Calculated properties

Crystal	Symmetry	Case	Method	Volume [Å³/atom]	experimental value
Ruddlesden-Popper Sr2SnO4	I4/mmm, no. 139	-3% uniaxial strain along [110]	DFT (r2SCAN)	14.7	-
RhCu3Al6	P3m1, no. 156	-	hybrid DFT (HSE06)	15.0	-
Pb2CdBr6	P-31m	-	r2SCAN+rVV10	33.4	-
C2H6Zn	P2_1/c, no. 14	at 4 GPa	rVV10	7.8	-
MgCl2	Fm-3m, no. 225	-	PET-OMAD-S (machine-learned potential)	20.7	MgCl2 (P-3m1): volume = 22.68 Å³/atom (diffraction)
CaLa3Pt2Si2	P1, no. 1	-	SevenNet-l3i5 (machine-learned potential)	25.3	-
CsCdZn3As3	Pmm2	-	DFT-PBEsol	23.7	-
Ca2RuRhO6	C2/m, no. 12	-	vdW-DF-cx	11.1	-
Co2SbAsO6	Cmcm, no. 63	-	PBE+U	13.5	-
V5RhZn2	P-4m2, no. 115	-	DFT (r2SCAN)	13.3	-
α-GeTe	R3m	-	DFT-PBEsol	26.2	GeTe (Fm-3m): volume = 26.81 Å³/atom (diffraction)
ordered Mg0.5Zn0.5Se	I-42d, no. 122	-	DFT-PBEsol	24.2	-
BAlPSb	P-4m2, no. 115	-	DFT-PBEsol	19.0	-
C8H6N2O2Te4	P-1, no. 2	-	HSE06+D3(BJ)	13.9	-
TaNb2MoW12	Fmmm	at 8 GPa	PET-MAD-S 1.6 (machine-learned potential)	15.7	-
TiAu4	I4/m	-1.5% uniaxial strain along [110]	hybrid DFT (HSE06)	16.8	-
TaNbRu3Co3	P-4m2, no. 115	-	DFT (r2SCAN)	13.2	-
La2CF2	R-3m, no. 166	-	r2SCAN+D3(BJ)	18.4	-
In2AlAs2Sb	P-3m1, no. 164	-1% biaxial strain in the (0001) plane	DFT-PBEsol	22.4	-
V4WC4O	R-3m, no. 166	-	PET-MAD-S 1.6 (machine-learned potential)	9.3	-
PdNi7Si8	Cm, no. 8	+1% biaxial strain in the (010) plane	MACE-MPA-0 (machine-learned potential)	12.5	-
Cr2VWN4	P3m1, no. 156	-	DFT-PBEsol	10.1	-
C4O2S4	P21/c	-	r2SCAN+D3(BJ)-ATM	16.9	volume = 17.27 Å³/atom (293 K, diffraction)
Zr2CoGe2	C2/m, no. 12	at 15 GPa	PET-OMat-S (machine-learned potential)	15.6	-